DFT results

At the rev-vdW-DF2 level, Mo2S3Se [P3m1, trigonal] (+1.5% uniaxial strain parallel to [1-100]) shows a volume of 18.8 Å³ per atom.
At the revPBE level, Co2GeSi [P21] (-0.5% uniaxial strain along [001]) shows a density of states within about 0.4 eV of the Fermi level of 0.439 states/eV per atom.
At the EAM (force field) level, Co2PdPt intermetallic [P2_1/m, monoclinic] shows a bulk modulus of 219 GPa.
At the PBEsol level, Al2AsBi [P-4m2, tetragonal] shows an elastic constant C44 of 35.57 GPa, a Poisson's ratio (Hill average) of 0.274, a longitudinal speed of sound in a polycrystal of 4.268 km/s, a transverse speed of sound in a polycrystal of 2.381 km/s and an elastic Debye temperature of 261.3 K.
According to PBE, K2ClBr [R-3m] (-1.6% biaxial strain in the (0001) plane) has a volume of 34.3 Å³ per atom.
According to LDA, Nb2PtS2Se4 [P3m1] has a calculated band gap of 0.00 eV.
At the HSE06@PBE level, Pb3Hg3Sb2WO14 [P321, trigonal] shows a calculated smallest direct gap of 3.127 eV.
According to PBE+U, Ba2SrNi2O6 (barium strontium nickel oxide) [I4/mmm, tetragonal] has a lattice constant a of 3.950 Å and a lattice constant c of 21.08 Å.
According to PBEsol+U, Ba2ScNbO6 (barium scandium niobium oxide) [P4/mmm, tetragonal] has a calculated band gap of 0.47 eV.
At the Tersoff (force field) level, 8H-SiC [P6_3mc, hexagonal] (biaxial ε∥ = +1%, (0001) plane) shows an energy relative to the unstrained cell of 3.750 meV/atom and a mean in-plane stress, positive in tension of 5.700 GPa.
According to vdW-DF-cx, RuCo3NiSi10 [Cm] (at 4 GPa) has a calculated band gap of 0.00 eV.
In experiments on Ni4B3 (orthorhombic, Pnma), the formation enthalpy is -179.1 kJ/mol, or -0.2652 eV/atom (298 K). At the PBEsol level, Ni4B3 (nickel boride) [C2/c, monoclinic] shows a formation energy of -0.38 eV per atom.
As measured, unstrained SrSnO3 (Pnma) has a volume of 13.07 Å³/atom (diffraction). At the PBE+D3(BJ) level, SrSnO3 (strontium tin oxide) [Imma, orthorhombic] (biaxial ε∥ = +0.75%, (001) plane) shows a volume of 14.0 Å³ per atom.
At the r2SCAN level, WReO6 [P4/mmm] (at 8 GPa) shows a calculated band gap of 0.00 eV.
At the r2SCAN level, Sc4GeO8 [C2/m, monoclinic] (using the Ga4GeO8 cell parameters) shows a calculated smallest direct gap of 4.294 eV.
At the HSE06 level, cubic SrZrO3 [Pm-3m, cubic] shows a calculated band gap of 4.78 eV.
At the LDA level, Na2TaNbO6 (sodium tantalum niobium oxide) [P4/mmm, tetragonal] (+1.2% uniaxial strain parallel to [110]) shows a volume of 12.1 Å³ per atom.
According to optB88-vdW, WMo2S6 (tungsten molybdenum sulfide) [Cm, monoclinic] (uniaxially strained by +1.5% along [010], zero transverse strain) has an energy relative to the unstrained cell of 2.788 meV/atom and a uniaxial stress, positive in tension of 3.169 GPa.
At the rev-vdW-DF2 level, Pb2SSe [Amm2, orthorhombic] shows a formation energy of -0.57 eV per atom.
According to PBEsol, Ti2W5 intermetallic [Fmmm, orthorhombic] (+1% uniaxial strain parallel to [100]) has a lattice constant a of 3.178 Å, a lattice constant b of 4.471 Å, a lattice constant c of 31.02 Å, a density of 15.29 g/cm³, a mean distance to the nearest neighbour of 2.719 Å and a shortest distance from Ti to its first shell of neighbours of 2.732 Å.
When AuSn4 (Ccce) is measured, a = 6.547, b = 11.757, c = 6.496 Å (X-ray diffraction, on the paper's own axes). When unstrained AuSn4 (Aea2) is measured, the density is 8.931 g/cm³ (297.8 K, specific gravity of alloy at this composition). At the r2SCAN level, eta-AuSn4 [Ccce, orthorhombic] (biaxial ε∥ = -0.5%, (001) plane) shows a lattice constant a of 6.460 Å, a lattice constant b of 11.98 Å, a lattice constant c of 6.560 Å, a density of 8.791 g/cm³, a mean distance to the nearest neighbour of 2.887 Å and a shortest distance from Sn to its first shell of neighbours of 2.887 Å.
According to PBEsol, GeSi7C7Sn [P3m1, trigonal] (+1% uniaxial strain parallel to [0001]) has a density of states within about 0.4 eV of the Fermi level of 0.146 states/eV per atom, an energy relative to the unstrained cell of 1.508 meV/atom and a uniaxial stress, positive in tension of 3.990 GPa.
At the PET-OMat-S+D3(BJ) (machine-learned potential) level, Sc5YN6 [P4/mmm] shows an elastic constant C44 of 151.2 GPa, a Poisson's ratio (Hill average) of 0.188, a longitudinal speed of sound in a polycrystal of 9.192 km/s, a transverse speed of sound in a polycrystal of 5.696 km/s and an elastic Debye temperature of 821.2 K.
At the LDA level, Zr3CN [R-3, rhombohedral] ((0001) biaxial strain, ε∥ = -3%, ε⊥ = 0) shows a density of states within about 0.2 eV of the Fermi level of 0.679 states/eV per atom.
At the PBE0 level, half-Heusler TiCoSb shows a calculated band gap of 2.17 eV.
At the LDA level, IrCu2Al3 [Cmmm] (+1.2% biaxial strain in the (001) plane) shows a calculated band gap of 0.00 eV.
At the GFN1-xTB (tight binding) level, SnSi4C5 [P3m1, trigonal] (+1% uniaxial strain parallel to [0001]) shows an energy relative to the unstrained cell of 1.436 meV/atom and a uniaxial stress, positive in tension of 3.917 GPa.
At the SevenNet-0 (machine-learned potential) level, VTi3Si2Ge2 [Pm, monoclinic] (biaxial ε∥ = -2.4%, (010) plane) shows an energy relative to the unstrained cell of 7.905 meV/atom and a mean in-plane stress, positive in tension of -3.576 GPa.
At the PET-OMAD-S (machine-learned potential) level, Bi5Sb3 (bismuth antimonide) [R3m, rhombohedral] (uniaxially strained by +1.6% along [11-20], zero transverse strain) shows an energy relative to the unstrained cell of 1.865 meV/atom and a uniaxial stress, positive in tension of 1.126 GPa.
At the EAM (force field) level, Co2PdNi3 [P3m1] (-4.5% biaxial strain in the (0001) plane, other dimensions held) shows an energy relative to the unstrained cell of 73.51 meV/atom and a mean in-plane stress, positive in tension of -25.23 GPa.
According to PBEsol, KH2PO3S [Cm, monoclinic] ((010) biaxial strain, ε∥ = +1%, ε⊥ = 0) has a static dielectric constant of 7.1.
At the PBE level, Y2InAl2N5 [R3m] shows a mean electron effective mass of 0.37 electron masses.